{"compound": "marshite (CuI)", "method": "DFT-PBE", "remark": "doubtful", "mean distance to the nearest neighbour [Å]": 2.645, "lattice constant a [Å]": 6.109, "mean distance from the I site to its 4 nearest neighbours [Å]": 2.645, "expt.": "a = 6.04 Å (zincblende (B3), 298 K)"}
{"compound": "TiN", "system": "[001] axis strained by +3%, remaining dimensions unchanged", "method": "DFT-r2SCAN", "density of states within about 0.2 eV of the Fermi level [states/eV per atom]": 0.404, "mean Fermi velocity [10⁵ m/s]": 7.380}
{"compound": "Al3GaN4", "space_group": "Pm-3m", "system": "at 4 GPa", "method": "DFT-PBEsol", "remark": "without LO-TO splitting", "highest zone-center phonon frequency [cm⁻¹]": 689}
{"compound": "Ti2NbC2N", "space_group": "No. 107", "system": "ε_[100] = -3%, uniaxial", "method": "PET-OMAD-S (machine-learned potential)", "energy relative to the unstrained cell [meV/atom]": 12.29, "uniaxial stress, positive in tension [GPa]": -13.14}
{"compound": "SnSe2", "space_group": "No. 227", "method": "DFT-PBE", "calculated smallest direct gap [eV]": 0.399, "expt.": "SnSe2 (P-3m1): smallest direct gap 1.62 eV (optical measurement)"}
{"compound": "MnSn2", "space_group": "No. 140", "method": "CHGNet 0.3.0 (machine-learned potential)", "remark": "without LO-TO splitting", "highest zone-center phonon frequency [cm⁻¹]": 161}
{"compound": "CoCu3", "space_group": "No. 47", "method": "DFT-PBE", "density of states within about 0.2 eV of the Fermi level [states/eV per atom]": 0.831, "mean Fermi velocity [10⁵ m/s]": 3.087, "spin polarisation near the Fermi level [%]": -62.33, "largest spin moment on one atom [μB]": 1.461}
{"compound": "CdCl2-type NiCl2", "system": "biaxially strained by -3% in the (0001) plane", "method": "PET-OMat-S+D3(BJ) (machine-learned potential)", "volume [Å³ per atom]": 18.5, "expt.": "unstrained NiCl2 (R-3m): volume 20.31 Å³/atom (diffraction)"}
{"compound": "InGa3Te4", "space_group": "P3m1", "system": "-1% biaxial strain in the (0001) plane", "method": "PBE+D3(BJ)", "volume [Å³ per atom]": 30.7}
{"compound": "In3Al3N2Sb4", "space_group": "No. 156", "method": "DFT-PBEsol", "volume [Å³ per atom]": 24.7}
{"compound": "NbW2IrO8", "space_group": "No. 65", "method": "DFT-PBE", "longest distance from Nb to its first shell of neighbours [Å]": 2.049}
{"compound": "4H-SiC", "space_group": "No. 186", "system": "biaxially strained by +2.4% in the (0001) plane", "method": "DFT-PBE", "static dielectric constant": 10.8, "expt.": "unstrained SiC (4H, P63mc): static permittivity 9.7 (300 K)"}
{"compound": "rhombohedral graphite (C)", "space_group": "R-3m", "system": "started as R-3m (form 1)", "method": "optB88-vdW", "volume [Å³ per atom]": 8.7, "expt.": "volume 8.74 Å³/atom (diffraction)"}
{"compound": "CrGaS2Cl2", "system": "freestanding sheet", "method": "DFT-PBEsol", "net magnetic moment [μB per atom]": 0.50}
{"compound": "Mo6Cr6Fe", "space_group": "No. 166", "method": "DFT-PBE", "formation energy [eV per atom]": 0.08}
{"compound": "Cd4SSe2Te", "space_group": "No. 6", "system": "ε_[010] = -0.75%, uniaxial", "method": "Stillinger-Weber (force field)", "volume [Å³ per atom]": 28.3}
{"compound": "Na2CuMnF6", "space_group": "No. 99", "method": "PBE+U", "largest spin moment on one atom [μB]": 4.600}
{"compound": "ScGaB2N4", "space_group": "No. 111", "method": "PET-OMat-S (machine-learned potential)", "lowest optical phonon at the zone centre (negative if imaginary) [cm⁻¹]": 190.9}
{"compound": "CsBiMo2O8", "space_group": "No. 164", "method": "DFT-PBEsol", "lowest optical phonon at the zone centre (negative if imaginary) [cm⁻¹]": 23.54}
{"compound": "V2WMoTe8", "space_group": "P-6m2", "method": "DFT-HSE06", "net magnetic moment [μB per atom]": 0.17}
{"compound": "Pb2ZrTiO6", "space_group": "No. 38", "method": "DFT-PBEsol", "density [g/cm³]": 7.936, "mean distance to the nearest neighbour [Å]": 2.010, "lattice constant a [Å]": 7.926, "lattice constant b [Å]": 5.770, "lattice constant c [Å]": 5.943, "mean distance from the Ti site to its 6 nearest neighbours [Å]": 2.034}
{"compound": "HfGeTi2O8", "space_group": "No. 25", "system": "biaxially strained by -3% in the (001) plane", "method": "rev-vdW-DF2", "hole mass (harmonic mean over directions) [m_e]": 2.335}
{"compound": "theta-Al2O3", "space_group": "No. 12", "system": "ε_[010] = +1.6%, uniaxial", "method": "GLLB-SC", "calculated band gap [eV]": 8.16, "expt.": "unstrained Al2O3 (θ, C2/m): band gap 7.4 eV"}
{"compound": "ordered Sc0.75In0.25N", "space_group": "No. 65", "method": "WC", "calculated band gap [eV]": 0.71}